First-principles data

With revPBE+D3, we obtain for rock-salt CaO a B0 of 110 GPa. Experimentally, it has a bulk modulus of 113 GPa.